First-principles data

When orthorhombic AgAu2PSe4 (I222) (at a pressure of 1.5 GPa) is calculated with evGW0@r2SCAN, the computed band gap Eg is 1.79 eV.
We ran GW (G0W0 from PBEsol) on orthorhombic Cd2HgMgSe4 (Pmm2) and found that its computed band gap Eg is 1.13 eV.
We ran HISS on cubic lead scandium niobate (Pb2ScNbO6) (Fm-3m) (fixed Pb2AlNbO6 cell) and found that its computed band gap Eg is 4.16 eV. Experimentally, unstrained Pb2ScNbO6 (alloy, Pm-3m) has a band gap of 3.2 eV (optical absorption edge).
We ran HSE06 on tetragonal Ti2Nb2C3 (I4/mmm) and found that its computed band gap Eg is 0.00 eV.
We ran HISS on orthorhombic Sr2Ru2NiIrAs4 (C222) (under biaxial strain of -3.6% in the (010) plane) and found that its computed band gap Eg is 0.00 eV.
We ran r2SCAN on monoclinic KSbTe2 (C2/c) and found that its computed band gap Eg is 1.14 eV.
When monoclinic ordered In0.2Al0.8P (Cm) is calculated with r2SCAN, the computed band gap Eg is 1.86 eV.
When tetragonal Ti3CuZn2 (P4/mmm) is calculated with HSE06, the computed band gap Eg is 0.00 eV.
We ran HSEsol on Mg3BN3 (P63/mmc) (+1.6% biaxial strain in the (10-10) plane) and found that its computed band gap Eg is 2.45 eV.
We ran PBEsol on rhombohedral SnCdS2 (R-3m) (fixed SnHgS2 cell) and found that its computed band gap Eg is 0.00 eV.
We ran HSE06 on orthorhombic TaWNb4 (Cmmm) and found that its computed band gap Eg is 0.00 eV.
When monoclinic HfTiSnPtSe8 (P2/m) is calculated with sX-LDA, the computed band gap Eg is 0.00 eV.